Computed values

When rhombohedral CdUO$_4$ is calculated with r2SCAN meta-GGA, the shear modulus is 50 GPa and the Young's modulus (Y) is 136 GPa.
We ran r2SCAN meta-GGA on LiTi$_3$N$_4$ [R$\bar{3}$m] and found that its shear modulus is 130 GPa and its Young's modulus (Y) is 318 GPa.
When GdFeO3-type BiRhO$_3$ is calculated with r2SCAN meta-GGA, the shear modulus is 68 GPa and the Young's modulus (Y) is 182 GPa.
We ran r2SCAN+rVV10 on chalcopyrite ZnSiP$_2$ and found that its shear modulus is 59.8 GPa and its Young's modulus (Y) is 149 GPa.
When double perovskite NaBa$_2$ReO$_6$ is calculated with r2SCAN meta-GGA, the shear modulus is 53 GPa and the Young's modulus (Y) is 135 GPa.
We ran r2SCAN+U on Sm2CoAlO6 [P21/c] and found that its shear modulus is 116 GPa and its Young's modulus (Y) is 293 GPa.
When Ra$_2$DyBiO$_6$ [Fm$\bar{3}$m] is calculated with r2SCAN meta-GGA, the shear modulus is 78 GPa and the Young's modulus (Y) is 194 GPa.
When MgHfN$_2$ [I4$_1$/amd] is calculated with r2SCAN meta-GGA, the shear modulus is 158 GPa and the Young's modulus (Y) is 377 GPa.
We ran r2SCAN+rVV10 on RbN$_3$ [Immm] and found that its shear modulus is 4.6 GPa and its Young's modulus (Y) is 12.7 GPa.
We ran r2SCAN meta-GGA on FrUTaO$_6$ [P4$_1$] (spin-restricted) and found that its shear modulus is 56.8 GPa and its Young's modulus (Y) is 139 GPa.
When BaDyS$_2$ [Fd$\bar{3}$m] is calculated with DFT (PBEsol), the shear modulus is 42 GPa and the Young's modulus (Y) is 106 GPa.
When orthorhombic perovskite TmRhO$_3$ is calculated with r2SCAN meta-GGA, the shear modulus is 79 GPa and the Young's modulus (Y) is 211 GPa.
When ThCoSi2 [Cmcm] is calculated with r2SCAN meta-GGA, the shear modulus is 80 GPa and the Young's modulus (Y) is 203 GPa.
When SiO$_2$ [I$\bar{4}$2d] is calculated with r2SCAN meta-GGA, the shear modulus is 32 GPa and the Young's modulus (Y) is 68 GPa. As measured, SiO2 (amorphous) has a shear modulus of 30 GPa (quartz fiber). As measured, SiO2 (amorphous, fused quartz) has a Young's modulus of 72.4 GPa.
When ScF$_3$ [Pnma] is calculated with r2SCAN meta-GGA, the shear modulus is 55.9 GPa and the Young's modulus (Y) is 140 GPa.
When Tl$_4$SiS$_4$ [P2$_1$/c] is calculated with r2SCAN+rVV10, the shear modulus is 10.3 GPa and the Young's modulus (Y) is 27 GPa.
We ran r2SCAN+rVV10 on LiLu3SiS7 [P63] and found that its shear modulus is 39.7 GPa and its Young's modulus (Y) is 101 GPa.
When SrAu2O4 [I41/a] is calculated with r2SCAN meta-GGA, the shear modulus is 45 GPa and the Young's modulus (Y) is 119 GPa.
We ran r2SCAN meta-GGA on Er$_3$NiSi$_3$ [C2/m] and found that its shear modulus is 72 GPa and its Young's modulus (Y) is 177 GPa.
When BaPr2Zn4S8 [P2/m] is calculated with r2SCAN meta-GGA, the shear modulus is 25.2 GPa and the Young's modulus (Y) is 65.1 GPa.
When LaAcNi$_4$P$_4$ [Cmmm] is calculated with r2SCAN meta-GGA, the shear modulus is 45 GPa and the Young's modulus (Y) is 118 GPa.
When CdPdF$_4$ [I4/mcm] is calculated with r2SCAN meta-GGA, the shear modulus is 35 GPa and the Young's modulus (Y) is 93 GPa.
When AgAlS$_2$ [R$\bar{3}$m] is calculated with r2SCAN+rVV10, the shear modulus is 21.2 GPa and the Young's modulus (Y) is 58.4 GPa.
When MgCd(CO3)2 [P-1] is calculated with r2SCAN meta-GGA, the shear modulus is 49 GPa and the Young's modulus (Y) is 128 GPa.
When MoAlB MAB phase [Cmcm] is calculated with r2SCAN meta-GGA, the shear modulus is 154.5 GPa and the Young's modulus (Y) is 377 GPa. Experimentally, it has a shear modulus of 151.2 GPa (layered orthorhombic MoAlB, ceramic, 300 K, resonant ultrasound spectroscopy) and a Young's modulus of 372.9 GPa (layered orthorhombic MoAlB, ceramic, 300 K, resonant ultrasound spectroscopy).
We ran r2SCAN meta-GGA on TlGaO$_3$ [P6$_3$/mmc] and found that its shear modulus is 61 GPa and its Young's modulus (Y) is 164 GPa.
When hexagonal Li$_2$O$_2$ is calculated with r2SCAN meta-GGA, the shear modulus is 57 GPa and the Young's modulus (Y) is 139 GPa.
When MgIrSn [F$\bar{4}$3m] is calculated with DFT (PBEsol), the shear modulus is 36 GPa and the Young's modulus (Y) is 97 GPa.
We ran r2SCAN meta-GGA on La$_2$Ni$_2$I [P$\bar{1}$] and found that its shear modulus is 14.8 GPa and its Young's modulus (Y) is 40.3 GPa.
We ran r2SCAN meta-GGA on La$_2$CeO$_5$ [R$\bar{3}$m] (spin-restricted) and found that its shear modulus is 53.6 GPa and its Young's modulus (Y) is 143 GPa.
We ran r2SCAN meta-GGA on Li$_2$SO$_4$·H$_2$O [P1] and found that its shear modulus is 20 GPa and its Young's modulus (Y) is 51.7 GPa.
We ran r2SCAN+rVV10 on Tl2SiF6 [P-3m1] and found that its shear modulus is 12.2 GPa and its Young's modulus (Y) is 33.1 GPa.